Relaxed structures from a DFT study of GaP (F-43m) with Sn on 6.25% of the Ga sites (1.5×10²¹ cm⁻³); periodic array of neutral dopants, at the undoped r2SCAN lattice

They can include metastable forms, forms that only their symmetry keeps from distorting, and reference structures, such as a clean host or a free molecule. Many lattices were held, and may come from another functional.

A doped cell (Ga15SnP16), relaxed in r2SCAN on the undoped crystal's lattice:
{"group": "I-43m", "cell": {"a": 10.904}, "sites": [["Ga", "6b", 0, 0, 0.5], ["Ga", "24g", 0.0017, 0.2527, 0.7473], ["P", "8c", 0.1328, 0.1328, 0.1328], ["P", "24g", 0.1243, 0.1243, 0.625], ["Sn", "2a", 0, 0, 0]]}
